Computed values

Calculations on Ruddlesden-Popper Sr2TiO4 (at 6 GPa) with rigid-ion Morse (force field) yield a mean atomic volume of 13 Å^3/atom. In the lab, Sr2TiO4 (I4/mmm) at ambient pressure shows a volume of 13.58 Å³/atom (diffraction).
Calculations on Al1 Co1 Cu1 Ti1 (P4mm, tetragonal) (under biaxial strain of +1.6% in the (001) plane) with PW91 yield a density of electronic states g(E) within roughly 0.2 eV on either side of the Fermi level of 0.752 states/eV per atom and a Fermi velocity averaged over the Fermi surface of 2.863 10⁵ m/s.
With PET-MAD-S 1.6 (machine-learned potential), we obtain for N1 Ti2 (R-3m, rhombohedral) a formation energy from the elements of -1.4 eV per atom. Experiment gives N1 Ti2 (P42/mnm) a formation enthalpy of -397.4 kJ/mol (handbook value quoted as experimental).
Calculations on SnS2 (I-42d) with DFT-LDA yield a mean atomic volume of 25 Å^3/atom.
With GGA-PBEsol, we obtain for Cs2AuAsBr6 (Fm-3m) a theoretical density of 5.363 g/cm^3, an avg. NN distance rNN of 2.899 Å, an a-axis lattice constant of 10.80 Å and an average distance from the Br site to its 2 nearest neighbors of 2.700 Å.
With GGA-PBE, we obtain for Co7 Mg1 O8 (P3m1, trigonal) (uniaxial strain ε = +1.5% along [0001]) (remark: not the ground state) a mean atomic volume of 12 Å^3/atom.
With GGA-PBEsol, we obtain for B2 FeRh (Pm-3m) an a-axis lattice constant of 2.975 Å, a theoretical density of 10.02 g/cm^3 and an avg. NN distance rNN of 2.576 Å. As measured, it has a = 2.986 Å (CsCl type, furnace cooled from 1000 C).
Calculations on Au1 Ba1 Ga2 Ni1 (P4/nmm, tetragonal) with GGA-PBE yield a mean atomic volume of 22 Å^3/atom.
Calculations on rock-salt MgSe (Fm-3m) with HSE06+D3(BJ) yield a computed bandgap energy of 2.6 eV. In the lab, MgSe (zincblende, F-43m) shows a band gap of 4.0 eV.
With DFT-LDA, we obtain for B6 In1 N7 (Fmm2, orthorhombic) a hole effective mass (harmonic mean over directions) of 1.164 m_0.
Calculations on Mg1 Ni1 O6 Ti2 (R3, rhombohedral) with GGA-PBEsol yield a mean atomic volume of 10 Å^3/atom.
Calculations on Hf1 O6 Pb2 Zr1 (P4/mmm, tetragonal) with GW (G0W0@PBE) yield a computed bandgap energy of 2.6 eV.